Computed values

We ran optB88-vdW on the calcium zinc oxide CaZn2O3 [#71] and found that its transverse elastic wave velocity in the polycrystal is 3.173 km s⁻¹ and its θ_D from elastic constants is 465.5 K. When the potassium silver gold selenide K2AgAuSe2 [#12] (keeping the K2AgAuS2 lattice) is calculated with PBEsol, the transverse elastic wave velocity in the polycrystal is 1.327 km s⁻¹ and the θ_D from elastic constants is 149.2 K. When ordered CdSe0.5Te0.5 [#115] is calculated with LDA, the transverse elastic wave velocity in the polycrystal is 1.625 km s⁻¹ and the θ_D from elastic constants is 174.4 K. When GaAl4As4Sb [#119] is calculated with PBEsol, the transverse elastic wave velocity in the polycrystal is 2.994 km s⁻¹ and the θ_D from elastic constants is 343.4 K. We ran r2SCAN on the manganese iridium germanide Mn2Ir3Ge [#194] (remark: not the ground state) and found that its transverse elastic wave velocity in the polycrystal is 2.159 km s⁻¹ and its θ_D from elastic constants is 290.2 K. We ran PET-MAD-S 1.6 (machine-learned potential) on Mg2Ge2P3As [#38] (P1-ordered, unlike-pair fraction 50%) and found that its transverse elastic wave velocity in the polycrystal is 2.647 km s⁻¹ and its θ_D from elastic constants is 309.3 K. We ran PBEsol on ordered Sn0.25Ge0.125Si0.625 [#38] and found that its transverse elastic wave velocity in the polycrystal is 3.374 km s⁻¹ and its θ_D from elastic constants is 388.4 K. When RhPdIn2 intermetallic [#123] (P4/mmm configuration 2 prior to optimization) is calculated with r2SCAN, the transverse elastic wave velocity in the polycrystal is 1.867 km s⁻¹ and the θ_D from elastic constants is 244.5 K. When Au2SiSe3 [Cc] is calculated with PBEsol, the transverse elastic wave velocity in the polycrystal is 1.464 km s⁻¹ and the θ_D from elastic constants is 170.4 K. When Ni3Au intermetallic [#194] is calculated with r2SCAN, the transverse elastic wave velocity in the polycrystal is 2.018 km s⁻¹ and the θ_D from elastic constants is 293.1 K. When the magnesium titanium oxide MgTiO3 [#155] (R32-ordered, unlike-pair fraction 12%) is calculated with MACE-MPA-0 (machine-learned potential), the transverse elastic wave velocity in the polycrystal is 3.298 km s⁻¹ and the θ_D from elastic constants is 492.7 K. In the lab, MgTiO3 (R-3) shows a Debye temperature of 687 K (from elastic constants, from the density and sound velocities measured by Liebermann). In the lab, MgTiO3 (ilmenite structure, R-3) shows a transverse speed of sound of 4.49 km/s (polycrystal). When HfPdMn [I4mm] is calculated with PBEsol, the transverse elastic wave velocity in the polycrystal is 2.238 km s⁻¹ and the θ_D from elastic constants is 295.9 K. When Ga2PN [#26] is calculated with GAM, the transverse elastic wave velocity in the polycrystal is 3.796 km s⁻¹ and the θ_D from elastic constants is 494.5 K. When Ti2PtSiGe [#71] is calculated with PET-OMat-S (machine-learned potential), the transverse elastic wave velocity in the polycrystal is 3.057 km s⁻¹ and the θ_D from elastic constants is 406.9 K. When Zr2Ti2Si3GeTe4 [#5] is calculated with PET-MAD-S 1.6 (machine-learned potential) (remark: doubtful: it relaxed to a cell whose proportions differ from the given one's by over 8%), the transverse elastic wave velocity in the polycrystal is 2.373 km s⁻¹ and the θ_D from elastic constants is 278.7 K. We ran r2SCAN on the copper oxide Cu3O2 [#166] and found that its transverse elastic wave velocity in the polycrystal is 1.426 km s⁻¹ and its θ_D from elastic constants is 206.4 K. We ran PBEsol on LaCoSiP [#129] (keeping the LaIrSiP lattice) and found that its transverse elastic wave velocity in the polycrystal is 2.842 km s⁻¹ and its θ_D from elastic constants is 349.0 K. We ran PBEsol on ordered MnSe0.5Te0.5 [#156] (remark: not the ground state) and found that its transverse elastic wave velocity in the polycrystal is 1.490 km s⁻¹ and its θ_D from elastic constants is 166.2 K. We ran Stillinger-Weber (force field) on Zn4S2SeTe [#39] and found that its transverse elastic wave velocity in the polycrystal is 2.709 km s⁻¹ and its θ_D from elastic constants is 318.1 K. When the lithium indium gallium selenide Li2InGaSe4 [#121] is calculated with LDA, the transverse elastic wave velocity in the polycrystal is 1.844 km s⁻¹ and the θ_D from elastic constants is 216.2 K. We ran SevenNet-0 (machine-learned potential) on ordered Mg0.5Hg0.5Te [#38] and found that its transverse elastic wave velocity in the polycrystal is 1.403 km s⁻¹ and its θ_D from elastic constants is 142.8 K. When Mo2RhPt intermetallic [#65] is calculated with PBEsol, the transverse elastic wave velocity in the polycrystal is 3.473 km s⁻¹ and the θ_D from elastic constants is 470.4 K. When Hg2GeSiAs4 [#39] is calculated with PET-OMAD-S (machine-learned potential), the transverse elastic wave velocity in the polycrystal is 1.868 km s⁻¹ and the θ_D from elastic constants is 214.2 K. We ran PET-MAD-S 1.6 (machine-learned potential) on AgInSe2 [Fd-3m] and found that its transverse elastic wave velocity in the polycrystal is 1.823 km s⁻¹ and its θ_D from elastic constants is 216.2 K. As measured, AgInSe2 (I-42d) has a transverse speed of sound of 1.51 km/s (by ultrasonic resonance interference, on a polycrystal). As measured, AgInSe2 (chalcopyrite, I-42d) has a Debye temperature of 138 K (single crystal). When RaO [P63mc] is calculated with HSEsol, the transverse elastic wave velocity in the polycrystal is 0.857 km s⁻¹ and the θ_D from elastic constants is 95.91 K. We ran PBEsol on the calcium lanthanum manganese germanide CaLaMn4Ge4 [#123] and found that its transverse elastic wave velocity in the polycrystal is 2.920 km s⁻¹ and its θ_D from elastic constants is 375.1 K. We ran HSE06 on hexagonal Mn3Sn and found that its transverse elastic wave velocity in the polycrystal is 2.541 km s⁻¹ and its θ_D from elastic constants is 317.4 K. When Co2Cu2Ni intermetallic [#2] (P-1-ordered, unlike-pair fraction 61%) is calculated with MACE-MPA-0 (machine-learned potential), the transverse elastic wave velocity in the polycrystal is 2.999 km s⁻¹ and the θ_D from elastic constants is 444.0 K. When the calcium lanthanum gallium germanide CaLaGaGe [#38] is calculated with HSE06, the transverse elastic wave velocity in the polycrystal is 2.736 km s⁻¹ and the θ_D from elastic constants is 301.8 K. When ordered Cd0.8Zn0.2S [#119] is calculated with PBEsol, the transverse elastic wave velocity in the polycrystal is 2.039 km s⁻¹ and the θ_D from elastic constants is 238.4 K. When ordered Hf0.75Zr0.25Ru [#12] is calculated with PET-OMAD-S (machine-learned potential), the transverse elastic wave velocity in the polycrystal is 2.690 km s⁻¹ and the θ_D from elastic constants is 350.4 K. When FeNi5 intermetallic [#189] is calculated with PBEsol, the transverse elastic wave velocity in the polycrystal is 3.215 km s⁻¹ and the θ_D from elastic constants is 489.0 K.